First-principles data

formula; space group; method; average volume per atom [Å^3/atom]; lab value
rhombohedral NiCo₂Ta; R3̄m, rhombohedral; DFT-r2SCAN; 11.8; -
cubic Pd₃Th; Pm3̄m, cubic; DFT-r2SCAN; 18.5; -
Al2Ti7O15; C2/m; DFT-r2SCAN; 10.4; volume 10.13 Å³/atom (diffraction)
A-site-ordered perovskite Mn₄Cu₃BiO₁₂; -; DFT-r2SCAN; 9.6; -
Zr2RhAu3; P4mm; DFT-r2SCAN; 18.1; -
orthorhombic GaCo₂; Cmcm, orthorhombic; DFT-r2SCAN; 12.0; -
TiGeO3; R-3; HSE06+D3; 13.4; -
monoclinic Al₂Cu₂Se₃S; C2, monoclinic; DFT-r2SCAN; 20.7; -